First-principles data

At the r2SCAN+rVV10 level, Ta2IrCo5 intermetallic (Amm2, orthorhombic) shows a mean atomic volume of 12 A^3/atom.
At the HSE12 level, WFe3Si2 (tungsten iron silicide) (P4/mmm, tetragonal) ([100] axis strained uniaxially by +0.75%) shows a mean atomic volume of 11 A^3/atom.
According to DFT-HSE06, NiSi2 (nickel silicide) (Fm-3m, cubic) has a mean atomic volume of 13 A^3/atom. Experiment gives it a volume of 13.17 Å³/atom (diffraction).
At the DFT (LDA) level, Nb (Fddd, orthorhombic) (biaxially strained by +0.75% in the (010) plane) shows a mean atomic volume of 18 A^3/atom. Measurements on unstrained Nb (Im-3m) find a volume of 17.98 Å³/atom (diffraction).
According to BEEF-vdW, A-type O3Y2 (P-3m1, trigonal) has a mean atomic volume of 14 A^3/atom. In the lab, O3Y2 (Ia-3) shows a volume of 14.89 Å³/atom (diffraction).
At the vdW-DF3-opt2 level, ordered Ba0.75Sr0.25Mg (Im-3m, cubic) shows a mean atomic volume of 39 A^3/atom.
According to DFT (LDA), Ti2SiGeO8 (I-4m2) has a mean atomic volume of 10 A^3/atom.
According to HSE06+D3(BJ), B2F8Ta (C2/m, monoclinic) has a mean atomic volume of 14 A^3/atom.
At the AM05 level, InGa3As4 (Pmm2) (-1% biaxial strain in the (010) plane) shows a mean atomic volume of 24 A^3/atom.
At the DFT (LDA) level, Ti3WPd2 intermetallic (Cmmm, orthorhombic) shows a mean atomic volume of 15 A^3/atom.
According to PET-OMat-S (machine-learned potential), Sc2In2AlN5 (R3m) has a mean atomic volume of 12 A^3/atom.
At the MACE-MPA-0 (machine-learned potential) level, Na2CaCd2Te4 (sodium calcium cadmium telluride) (C2/m, monoclinic) shows a mean atomic volume of 34 A^3/atom.
At the PET-OMAD-S (machine-learned potential) level, Mg2Pt (C2/c) shows a mean atomic volume of 17 A^3/atom.
According to DFT-PBEsol, ordered Hg0.375Zn0.625S0.625Se0.375 (P3m1, trigonal) (biaxially strained by -2.4% in the (0001) plane) has a mean atomic volume of 22 A^3/atom.
According to DFT-r2SCAN, Sr2MgH6 (strontium magnesium hydride) (P-3m1, trigonal) has a mean atomic volume of 12 A^3/atom.
At the DFT-PBEsol level, BaO6P2 (P-31m, trigonal) shows a mean atomic volume of 12 A^3/atom. When BaO6P2 (P212121) is measured, the volume is 14.08 Å³/atom (diffraction).
According to SevenNet-0 (machine-learned potential), Zr3Mo (Immm) (remark: doubtful: it relaxed to a cell whose proportions differ from the given one's by over 8%) has a mean atomic volume of 21 A^3/atom.
At the r2SCANh level, CuAlSe2 (copper aluminum selenide) (P4_2/m, tetragonal) shows a mean atomic volume of 26 A^3/atom. When CuAlSe2 (I-42d) is measured, the volume is 21.54 Å³/atom (diffraction).
At the SevenNet-l3i5+D3(BJ) (machine-learned potential) level, LiNaO (lithium sodium oxide) (P4/nmm, tetragonal) shows a mean atomic volume of 12 A^3/atom.
At the AM05 level, Sc3RuGa2Al3 intermetallic (P-62m, hexagonal) shows a mean atomic volume of 17 A^3/atom.
At the PET-OMAD-S (machine-learned potential) level, BaCa2P2 (barium calcium phosphide) (P-3m1, trigonal) shows a mean atomic volume of 30 A^3/atom.
At the DFT (LDA) level, Mg2SrWO6 (magnesium strontium tungsten oxide) (C2/m, monoclinic) shows a mean atomic volume of 13 A^3/atom.
According to DFT-PBEsol, Mg2Pd3In intermetallic (R-3m, rhombohedral) has a mean atomic volume of 18 A^3/atom.
At the DFT (LDA) level, YRh4P3 (P4/mmm) shows a mean atomic volume of 14 A^3/atom.